Task: estimate the DFT-r2SCAN result for naquite (FeSi).
Answer: cell volume per atom 11.0 Å3/atom

Measurements on Th7Rh3 (P63mc) find a volume of 27.40 Å³/atom (diffraction).
Q: What does revPBE give for Th7Rh3 [P63mc]?
A: The cell volume per atom is 27.9 Å3/atom.

In the lab, K2Cd(CN)4 (Fd-3m) shows a volume of 24.06 Å³/atom (diffraction).
Q: What does HSEsol give for cyanospinel K2Cd(CN)4?
A: The cell volume per atom is 23.9 Å3/atom.

Measurements on Na2Ti6O13 (C2/m) find a volume of 12.20 Å³/atom (diffraction).
Task: estimate the LAK result for Na2Ti6O13 [C2/m].
Answer: cell volume per atom 12.4 Å3/atom

Task: estimate the r2SCAN+D4 result for YNiAl2 [Cmcm].
Answer: cell volume per atom 17.6 Å3/atom

In the lab, Bi2O2(SeO3) (Aem2) shows a volume of 15.91 Å³/atom (293 K, diffraction).
Task: estimate the HSEsol result for alpha-Bi2O2(SeO3) [Aem2].
Answer: cell volume per atom 15.7 Å3/atom

Experiment gives MgAg (Pm-3m) a volume of 18.00 Å³/atom (diffraction).
Q: What does DFT-r2SCAN give for B2 MgAg [Pm-3m]?
A: The cell volume per atom is 18.0 Å3/atom.

In experiments on RbAuI3 (C2/m), the volume is 40.85 Å³/atom (295 K, diffraction).
Q: What does DFT-r2SCAN give for RbAuI3 [C2/m]?
A: The cell volume per atom is 42.1 Å3/atom.

Experimentally, Ba3GeS5 (Pnma) has a volume of 27.49 Å³/atom (296 K, diffraction).
Q: What does r2SCAN0 give for Ba3GeS5 [Pnma]?
A: The cell volume per atom is 27.8 Å3/atom.

Measurements on Ag2MoI4O14 (C2/c) find a volume of 14.80 Å³/atom (293 K, diffraction).
Task: estimate the PBE0 result for Ag2MoI4O14 [C2/c].
Answer: cell volume per atom 15.4 Å3/atom

Experiment gives NaBr (Fm-3m) a volume of 26.65 Å³/atom (305 K, diffraction).
Task: estimate the r2SCAN+D4 result for NaCl-type NaBr.
Answer: cell volume per atom 26.0 Å3/atom

Task: estimate the optB86b-vdW result for Heusler Ru2MnSi [Fm-3m].
Answer: cell volume per atom 12.7 Å3/atom

Task: estimate the DFT-r2SCAN result for zinc-blende BeS [F-43m].
Answer: cell volume per atom 14.4 Å3/atom

Q: What does rev-vdW-DF2 give for MnPS3 [C2/m]?
A: The cell volume per atom is 20.1 Å3/atom.

As measured, YMnO3 (P63cm) has a volume of 12.52 Å³/atom (200 K, diffraction).
Task: estimate the DFT-HSE06 result for YMnO3 [P63cm].
Answer: cell volume per atom 12.3 Å3/atom

Q: What does DFT-r2SCAN give for RbSn2Br5 [I4/mcm]?
A: The cell volume per atom is 33.8 Å3/atom.

Measurements on Zr (P63/mmc) find a volume of 23.28 Å³/atom (diffraction).
Q: What does HSEsol give for hcp Zr?
A: The cell volume per atom is 22.9 Å3/atom.

Task: estimate the PET-OMATPES (a learned potential that was trained on r2SCAN), at its own relaxed structure and not DFT's result for hexagonal NbB2.
Answer: cell volume per atom 9.3 Å3/atom

Q: What does r2SCAN0 give for hexagonal Laves phase YOs2?
A: The cell volume per atom is 17.6 Å3/atom.

Measurements on Fe3C (Pnma) find a volume of 9.69 Å³/atom (240 K, diffraction).
Task: estimate the r2SCAN+D3 result for theta-Fe3C.
Answer: cell volume per atom 9.5 Å3/atom

When Ba2BiInS5 (Cmc21) is measured, the volume is 27.36 Å³/atom (293 K, diffraction).
Q: What does revPBE+D3 give for Ba2BiInS5 [Cmc21]?
A: The cell volume per atom is 26.6 Å3/atom.

As measured, Pt5Se4 (P21/c) has a volume of 18.35 Å³/atom (diffraction).
Task: estimate the MS2 result for Pt5Se4 [P21/c].
Answer: cell volume per atom 18.3 Å3/atom

In the lab, SrCd2Sb2 (P-3m1) shows a volume of 30.04 Å³/atom (diffraction).
Q: What does vdW-DF2 give for SrCd2Sb2 [P-3m1]?
A: The cell volume per atom is 34.4 Å3/atom.

Experiment gives TaPt3 (P21/m) a volume of 15.35 Å³/atom (diffraction).
Task: estimate the PBE0 result for TaPt3 [P21/m].
Answer: cell volume per atom 15.5 Å3/atom

Measurements on ZrMo2 (Fd-3m) find a volume of 18.20 Å³/atom (diffraction).
Q: What does DFT-HSE06 give for C15 ZrMo2 [Fd-3m]?
A: The cell volume per atom is 17.9 Å3/atom.

Experiment gives Tm2S3 (Ia-3) a volume of 24.35 Å³/atom (diffraction).
Q: What does revTPSS give for Tm2S3 [Ia-3]?
A: The cell volume per atom is 24.4 Å3/atom.

In the lab, MnFe2O4 (Fd-3m) shows a volume of 10.96 Å³/atom (diffraction).
Q: What does BLYP give for spinel MnFe2O4?
A: The cell volume per atom is 11.1 Å3/atom.

Measurements on EuO (Fm-3m) find a volume of 17.01 Å³/atom (diffraction).
Q: What does PET-OMat (a learned potential that was trained on PBE), at its own relaxed structure and not DFT's give for EuO [Fm-3m]?
A: The cell volume per atom is 16.4 Å3/atom.

In experiments on HgSO4 (Pmn21), the volume is 12.65 Å³/atom (diffraction).
Task: estimate the MS2 result for HgSO4 [Pmn21].
Answer: cell volume per atom 12.9 Å3/atom

In experiments on VNi3 (I4/mmm), the volume is 11.14 Å³/atom (diffraction).
Q: What does LAK give for D022 VNi3 [I4/mmm]?
A: The cell volume per atom is 11.3 Å3/atom.

Experiment gives Mo3Ga (Pm-3n) a volume of 15.05 Å³/atom (35 K, diffraction).
Task: estimate the rev-vdW-DF2 result for A15 Mo3Ga [Pm-3n].
Answer: cell volume per atom 15.1 Å3/atom

Measurements on Li2MoO3(TeO3) (P21/c) find a volume of 12.17 Å³/atom (293 K, diffraction).
Q: What does AM05 give for Li2MoO3(TeO3) [P21/c]?
A: The cell volume per atom is 12.3 Å3/atom.